Calculated properties

vdW-DF3-opt2 run on TbB4 (space group P4/mbm) finished: E_f = -0.63 eV atom⁻¹
RPBE run on Cs₂CuCl₄ (space group Pnma, no. 62) finished: E_f = -1.39 eV atom⁻¹
B3LYP run on RbBa2P5O15 (space group Pc) finished: E_f = -2.64 eV atom⁻¹
rVV10 run on chalcopyrite ZnSnAs2 (space group I-42d) finished: E_f = -0.17 eV atom⁻¹ [expt.: formation enthalpy = -58.6 kJ/mol]
revPBE run on V₅Ge₃ (space group I4/mcm, no. 140) finished: E_f = -0.35 eV atom⁻¹ [expt.: formation enthalpy = -331.8 kJ/mol, or -0.4299 eV/atom (tetragonal, 298 K)]
PET-OMat (a learned potential that was trained on PBE), at its own relaxed structure and not DFT's run on Mn5Si3-type Zr5Si3 (space group P63/mcm) finished: E_f = -0.82 eV atom⁻¹ [expt.: formation enthalpy = -613 kJ/mol]
HSE06, corrected for spin-orbit coupling run on MoPt2-type VPt₂ finished: E_f = -0.71 eV atom⁻¹ [expt.: formation enthalpy = -111.6 kJ/mol (direct synthesis calorimetry at 1473 K)]
vdW-DF3-opt2 run on RbPSe₆ (space group Pca2₁, no. 29) finished: E_f = -0.33 eV atom⁻¹
DFT (LDA) run on CuP2 (space group P21/c) finished: E_f = -0.17 eV atom⁻¹ [expt.: formation enthalpy = -29 kcal/mol (298 K)]
DFT-PBE run on anglesite (PbSO₄) finished: E_f = -1.42 eV atom⁻¹ [expt.: formation enthalpy = -216.2 kcal/mol (298 K)]
DFT-HSE06 run on NaBaP₃O₉ (space group P2₁2₁2₁, no. 19) finished: E_f = -2.54 eV atom⁻¹
BEEF-vdW run on cubic Laves phase NdIr₂ finished: E_f = -0.71 eV atom⁻¹ [expt.: formation enthalpy = -202.8 kJ/mol (powder, direct synthesis calorimetry)]
revPBE+D3 run on B2 RhGa finished: E_f = -0.77 eV atom⁻¹ [expt.: formation enthalpy = -146 kJ/mol (give or take 0.024, by direct synthesis calorimetry)]
BLYP run on CaNb₂O₆ (space group Pbcn, no. 60) finished: E_f = -3.04 eV atom⁻¹ [expt.: formation enthalpy = -2675.2 kJ/mol (298 K)]
PBE0 run on CuAs₂O₄ (space group P4₂/mbc, no. 135) finished: E_f = -1.10 eV atom⁻¹
DFT-PBE run on Sn₄As₃ (space group R3̄m, no. 166) finished: E_f = -0.08 eV atom⁻¹